First-principles data

cubic BiTe [Fm-3m, cubic]
functional: PBEsol
volume: 33 Å³ per atom
observed: volume = 33.85 Å³/atom (diffraction)

orthorhombic La3TiAl2O9 [Cmmm, orthorhombic]
functional: MACE-MPA-0 (machine-learned potential)
bulk modulus: 196 GPa

ordered In0.75Ga0.25Se, free-standing 2D crystal, +2% biaxial strain in its plane
functional: HSE06@PBE
calculated band gap: 2.1 eV

hexagonal Pd6ZnBBi [P-6, hexagonal]
functional: PBEsol
density of states within about 0.2 eV of the Fermi level: 0.446 states/eV per atom

2H β-GaSe
functional: r²SCAN+D3(BJ)
energy relative to the P-6m2 structure: 0.05 meV/atom

TiCoAgAl [P4mm], -1.2% biaxial strain in the (001) plane
functional: WC
volume: 14 Å³ per atom

Rb6BiAs [P4/mmm]
functional: LDA
bulk modulus: 20 GPa

2H-WTe2 [P63/mmc, hexagonal]
functional: LDA
shear modulus (Hill average): 43.38 GPa
Young's modulus (Hill average): 102.8 GPa
elastic constant C11: 153.0 GPa
elastic constant C12: 31.88 GPa
elastic constant C13: 19.25 GPa
observed: WTe2 (Pmn21): Young's modulus = 149.1 GPa (monolayer)

InS, free-standing 2D crystal, -0.5% biaxial strain in its plane
functional: LDA
hole mass (harmonic mean over directions): 0.555 m_e
energy relative to the unstrained cell: 0.392 meV/atom
mean in-plane stress, positive in tension: -0.203 N/m

tetragonal W2SiC [P4/mmm, tetragonal]
functional: PBE
elastic constant C13: 120.3 GPa
elastic constant C33: 486.7 GPa
elastic constant C44: 36.69 GPa
Poisson's ratio (Hill average): 0.358
longitudinal speed of sound in a polycrystal: 5.199 km/s
transverse speed of sound in a polycrystal: 2.442 km/s

orthorhombic NbWMoSi6 [Fmm2, orthorhombic]
functional: PET-MAD-S 1.6 (machine-learned potential)
lowest optical phonon at the zone centre (negative if imaginary): 152.0 cm⁻¹

tetragonal Zn2AsH [P4/mmm, tetragonal]
functional: PBE
elastic Debye temperature: 288.7 K

monoclinic Mg3RhFeO6 [C2/c, monoclinic]
functional: PBE+U
largest spin moment on one atom: 4.140 μB

monoclinic ordered Sn0.5Ge0.25Si0.25O2 [Pm, monoclinic], -1.5% biaxial strain in the (001) plane
functional: PBEsol
longest distance from Si to its first shell of neighbours: 1.883 Å
strain normal to the (001) plane: 1.723 %

orthorhombic In2AlP2Sb [Imm2, orthorhombic]
functional: PBE0@PBE
calculated smallest direct gap: 1.598 eV

GdCu5 [P6/mmm], -1% biaxial strain in the (0001) plane
functional: MACE-MPA-0 (machine-learned potential)
volume: 15 Å³ per atom
observed: unstrained GdCu5 (P6/mmm): volume = 14.96 Å³/atom (diffraction)